Calculated properties

PBE+D3(BJ) run on TiS3 (P21/m) (remark: doubtful: the gap is so narrow that the bands may be inverted) finished: hole effective mass (harmonic mean over directions) = 0.549 m_0 [measured: hole mass = 0.37 m_e (along a, nano-ARPES)]
PET-MAD-S 1.6 (machine-learned potential) run on Ta3WMo4N4 (P4mm, #99) finished: compression modulus = 256 GPa
PET-OMAD-S+D3(BJ) (machine-learned potential) run on 21R-silicon carbide (R3m, #160), +1.5% biaxial strain in the (11-20) plane finished: strain energy = 7.486 meV per atom, average in-plane stress (tensile positive) = 7.704 GPa
LDA (VWN) run on PdAgAl4 (P4/mmm, #123), on the lattice of PdCuAl4 finished: D(E) averaged from about 0.2 eV below to about 0.2 eV above E_F = 0.320 states/eV per atom
PBEsol run on CuFe (P-6m2), on the lattice of NiFe finished: magnetic moment = 1.15 μB/atom [measured: unstrained CuFe (alloy, Fm-3m): saturation moment per atom = 1.162 μB (0 K, saturation magnetization)]
PBE run on NbOBrI, 2D slab finished: lattice parameter a = 3.933 Å, unit cell dimension b = 7.258 Å, out-of-plane distance between the outermost atoms = 4.592 Å
LDA run on CdAlTlTe4 (I-4, #82) finished: hole effective mass (harmonic mean over directions) = 0.182 m_0
HSE03 run on Sr2ZrTiO6 (P4mm, #99) finished: theoretical minimum direct band gap = 3.653 eV
PBEsol run on BiRuFe2O6 (R3) (remark: not the ground state; doubtful: the run may have ended in a false, metastable or unconverged electronic or spin state) finished: mean atomic volume = 11.1 Å3/atom
RPBE run on CoCuRh4O8 (F-43m, #216) finished: magnetic moment = 0.24 μB/atom
PBE+D3+SOC run on KSrBr3 (P4/mbm, #127) finished: CBM effective mass = 0.37 m_0
PBE+D3 run on As2Si3O9 (P63/m, #176) finished: formation energy per atom = -2.09 eV per atom